{"formula": "ordered Ca2Si0.5Ge0.5", "sg": "P4/mmm", "case": "Bi_Ge, substitution level 1/4", "xc": "DFT (PBE)", "remark": "doubtful", "total magnetic moment per cell [Bohr magnetons]": 0.001, "maximum site-projected spin moment [Bohr magnetons]": 0.000}
{"formula": "Sn3Ge2Si", "sg": "P3m1", "case": "Al substituting for Sn (next to 3 Ge and 1 Sn), 1 in 12", "xc": "DFT (PBE)", "unit-cell parameter a [Å]": 4.321, "c [Å]": 10.62, "mean dopant–neighbour distance over the 4 closest atoms [Å]": 2.573, "relative change in mean atomic volume [%]": -1.821}
{"formula": "2H-tungsten ditelluride", "case": "Se_Te, substitution level 1/16", "xc": "HSE06@PBE", "calculated width of the largest electronic gap close to E_F [eV]": 1.202, "calculated highest occupied to lowest unoccupied eigenvalue gap [eV]": 1.202, "experimental value": "WTe2 (Pmn21): band gap = 0.07 eV (nanostructure, 1 layer, micro-focus laser ARPES at 30-40 K)"}
{"formula": "ordered HfSi0.5Ge0.5O4", "sg": "Immm", "xc": "r2SCAN meta-GGA", "remark": "doubtful: it includes the strain energy of another functional's geometry", "ΔE_f [eV/atom]": -3.01}
{"formula": "Pt2GeSi", "sg": "Pmc21", "case": "(010) surface, 6.0 Å film", "xc": "DFT (PBEsol)", "surface energy γ [J/m²]": 1.94}
{"formula": "FeB-type hafnium monosilicide", "sg": "Pnma", "case": "(100) facet, 17.2 Å thick film", "xc": "DFT (PBEsol)", "remark": "doubtful: it includes the strain energy of another functional's geometry", "surface energy γ [J/m²]": 2.76}
{"formula": "hcp copper", "sg": "P6_3/mmc", "case": "(0001) facet, 4.2 Å thick film", "xc": "DFT (PBE)", "remark": "doubtful: it includes the strain energy of another functional's geometry", "surface energy γ [J/m²]": 1.25, "experimental value": "Cu (Fm-3m): mean surface energy = 1.725 J/m² (crystal-vapour)"}
{"formula": "Ag3In", "case": "(111) film, thickness ≈ 10 Å, Cd substituted for the outermost Ag", "xc": "DFT-LDA", "electronic density of states near the Fermi level (within about 0.2 eV) [states/eV per atom]": 0.266}
{"formula": "Fe3Ni2", "sg": "R-3m", "case": "(0001) facet, 12.3 Å thick film", "xc": "DFT (PBE)", "magnetic moment per atom [Bohr magnetons per atom]": 1.93}
{"formula": "Ga4Al3As7", "sg": "P1", "case": "Te substituting for As (site 6 of 7), 1 in 14", "xc": "DFT-LDA", "unit-cell parameter a [Å]": 4.050, "unit-cell parameter b [Å]": 6.938, "c [Å]": 11.98, "mean dopant–neighbour distance over the 4 closest atoms [Å]": 2.679, "relative change in mean atomic volume [%]": 2.407}
{"formula": "2H-SnS2", "sg": "P-3m1", "case": "Ga substituting for Sn, 1 in 9", "xc": "PBE+D3(BJ)", "unit-cell parameter a [Å]": 3.666, "c [Å]": 5.580, "mean dopant–neighbour distance over the 6 closest atoms [Å]": 2.501, "relative change in mean atomic volume [%]": -3.827}
{"formula": "Zr4MnAl7", "sg": "Amm2", "xc": "DFT-LDA", "magnetic moment per atom [Bohr magnetons per atom]": 0.17}